formula; space group; case; theory; remark; atomic volume [Å³ per atom]; measured
Cs2SnZn2Te4; C2/m; -; HISS; -; 36.2; -
Cu2GeS3; Imm2; [001] axis strained uniaxially by -1.2%; PBEsol; -; 17.9; -
SrCe3Hg4; Im-3m; -; PET-OMat-S (machine-learned potential); -; 29.9; -
ZrMnAu4; C2/m; -; r2SCAN+rVV10; -; 17.6; -
Sc3Ir2Ga; P4/mmm; -; r2SCAN; -; 17.2; -
gamma-CuTi-type TiAg; -; -; rMS-RPBEl; -; 17.2; TiAg (P4/mmm): volume 17.17 Å³/atom (diffraction)
Ca4N2ClI; R-3m; ε_biax = +2.4% in the (11-20) plane; LDA; -; 20.1; -
chalcopyrite MgSiP2; -; [100] axis strained uniaxially by +3%; PET-OMat-S (machine-learned potential); -; 21.3; unstrained MgSiP2 (I-42d): volume 20.65 Å³/atom (diffraction)
ordered Hf0.5Ti0.5Ru; Fm-3m; ε_biax = -1.2% in the (001) plane; HSE06; -; 15.3; -
SnPo; F-43m; -; PET-MAD-S 1.6 (machine-learned potential); -; 47.7; -
Sc4BiAs2Te; Cmmm; -; PET-MAD-S 1.6 (machine-learned potential); -; 23.4; -
Li2PtO3; C2/m; under 5 GPa pressure; r2SCAN+D3(BJ); -; 8.8; -
Zr3Zn; Pm-3m; -; SG4; -; 19.8; -
TiPdZn2; F-43m; -; PET-MAD-S 1.6 (machine-learned potential); -; 14.5; -
Mg4SeTe3; Cmmm; -; GAM; -; 26.2; -
TaNi3; Pm-3n; -; HISS; -; 12.0; TaNi3 (Pmmn): volume 12.34 Å³/atom (diffraction)
ordered Li3Sb0.25As0.75; Pm-3m; -; r2SCAN; -; 15.0; -
CaMgPH; R-3m; ε_biax = -1% in the (11-20) plane; MACE-MPA-0 (machine-learned potential); -; 18.3; -
MgYSn2; I4/mmm; -; r2SCAN; -; 24.5; -
rock-salt CaO; Fm-3m; +3% uniaxial strain along [110]; PBEsol; -; 13.8; unstrained CaO (Fm-3m): volume 13.95 Å³/atom (298 K, diffraction)
HfRu2Ga; P4/mmm; -; mBEEF; -; 14.8; -
Ta2WAl; Fm-3m; -; r2SCAN; -; 16.8; -
CdS; P3221; -; r2SCAN+rVV10; doubtful; 20.0; CdS (F-43m): volume 24.81 Å³/atom (diffraction)
InGaNBi; Pmn21; -; PBEsol; doubtful: it relaxed to a cell whose proportions differ from the given one's by over 8%; 21.8; -